Calculated properties

formula	space group	system	experiment	theory	remark	result
cubic BiF3	-	-	formation enthalpy = -904 kJ/mol (cubic)	PBE	-	formation energy per atom -2.17 eV/atom
rhombohedral AlYSe3	R-3c	-	-	PBEsol	-	ρ 5.259 g cm⁻³; mean nearest-neighbour (NN) spacing 2.572 Å; a-axis lattice constant 7.027 Å; length of lattice vector c 15.63 Å; shortest interatomic distance involving Al 2.519 Å
trigonal MgGeN2	P3m1	under 12 GPa pressure	-	PBEsol	doubtful	static dielectric constant κ 10.1
triclinic BiSbAs2O10	P-1	-	-	WC	-	calculated E_gap 0.98 eV
orthorhombic ZnSiN2	-	uniaxial [100] strain of +1.5%	-	r²SCAN+rVV10	-	average electron effective mass 0.34 m_0
monoclinic Nb5TaZrN7	Cm	-	-	PBEsol	-	formation energy per atom -1.32 eV/atom
cubic Mn4N	Pm-3m	-	-	SevenNet-l3i5 (machine-learned potential)	-	B_0 177 GPa
tetragonal SnCdCa2F8	P4mm	-	-	optB88-vdW	-	directional harmonic mean hole mass ⟨1/m_h*⟩⁻¹ 4.872 m_0
triclinic IrMnB2P2	P1	under 6 GPa pressure	-	PBE	-	calculated E_gap 0.00 eV
orthorhombic YGa2N3	Immm	-	-	optB88-vdW	-	calculated minimum direct band gap 0.684 eV
orthorhombic Hf2Si2Ge3C	Fmm2	-	-	WC	doubtful: it includes the strain energy of another functional's geometry	formation energy per atom 0.15 eV/atom
monoclinic NaCsH2O2	Pm	-	-	PBEsol	-	formation energy per atom -1.30 eV/atom
monoclinic Pt4GeSi3	Pm	uniaxial [010] strain of -1%	-	WC	-	density of electronic states g(E) within roughly 0.2 eV on either side of the Fermi level 0.232 states/eV per atom
Cs2LiYCl6	P4/mmm	P4/mmm order with 67% unlike pairs	Cs2LiYCl6 (Fm-3m): density = 3.31 g/cm³	r2SCAN	-	ρ 3.242 g cm⁻³; mean nearest-neighbour (NN) spacing 2.840 Å
Ti2AlN4	Fd-3m	at 9 GPa	-	PBEsol	doubtful	density of electronic states g(E) within roughly 0.4 eV on either side of the Fermi level 0.406 states/eV per atom
tetragonal TiHfO4	I-4m2	biaxial ε_∥ = +2.4%, (001) plane	-	LDA	-	E_strained − E_unstrained 13.06 meV per atom; direction-averaged in-plane stress σ_ip (positive for tension) 7.322 GPa
trigonal GaInP2	P3m1	-	-	PBEsol	-	B_0 73 GPa
rhombohedral Al3ScO6	R3	biaxial ε_∥ = -0.5%, (0001) plane	-	LDA	-	mean atomic volume 8.9 Å3/atom
NbSiC2	P63mc	-	-	PBE	doubtful: it includes the strain energy of another functional's geometry	formation energy per atom 0.10 eV/atom
trigonal Mo2Se3Te	P3m1	uniaxial [0001] strain of +0.75%	Mo2Se3Te (alloy, P63/mmc): optical gap = 1.42 eV (1 layer, photoluminescence peak)	HSE06@PBE	-	calculated E_gap 1.05 eV
hexagonal GeSiC2	P-6m2	uniaxial [0001] strain of -1%	-	vdW-DF-cx	-	directional harmonic mean hole mass ⟨1/m_h*⟩⁻¹ 0.473 m_0
ReWSSe3	-	ultrathin sheet, under an in-plane biaxial strain of -1.5%	-	WC	-	density of electronic states g(E) within roughly 0.2 eV on either side of the Fermi level 0.371 states/eV per atom; E_strained − E_unstrained 4.985 meV per atom; avg. in-plane σ_2D (tension > 0) -1.969 N/m
Sr2SiCO6	R32	+2% biaxial strain in the (0001) plane	-	PBE	-	calculated E_gap 3.27 eV
CaH4ZnO4	-	sheet, -0.5% biaxial strain in its plane	-	PBE	-	electron affinity 1.51 eV
wurtzite GaN	-	biaxial ε_∥ = +1.5%, (0001) plane	-	GFN1-xTB (tight binding)	-	E_strained − E_unstrained 3.844 meV per atom; direction-averaged in-plane stress σ_ip (positive for tension) 3.071 GPa
VNI	-	ultrathin sheet	-	PW91	-	density of electronic states g(E) within roughly 0.2 eV on either side of the Fermi level 1.011 states/eV per atom
beta-GeTe	-	-	GeTe (R3m): optical gap = 0.8 eV (crystalline, approximate absorption edge, probably Burstein-shifted above the true gap)	LDA (VWN)+SOC	doubtful: the gap is so narrow that the bands may be crossed or inverted	calculated E_gap 0.09 eV
Sb2S3	-	ultrathin sheet	-	PBE0@PBE	-	calculated minimum direct band gap 2.557 eV
trigonal Al5InN5Sb	P3m1	-	-	optB88-vdW	-	density of electronic states g(E) within roughly 0.4 eV on either side of the Fermi level 0.127 states/eV per atom
gamma-Ni	-	spin-restricted	Ni (Fm-3m): volume = 10.94 Å³/atom (293 K, diffraction)	PBEsol	-	mean atomic volume 10.4 Å3/atom
α-cristobalite SiO2	P41212	-	-	PBE+D3	doubtful: it includes the strain energy of another functional's geometry	energy per atom referenced to the P3221 structure 26.70 meV per atom
TaNbO5	Pmc21	-1.5% biaxial strain in the (001) plane	-	r2SCAN	-	average electron effective mass 0.78 m_0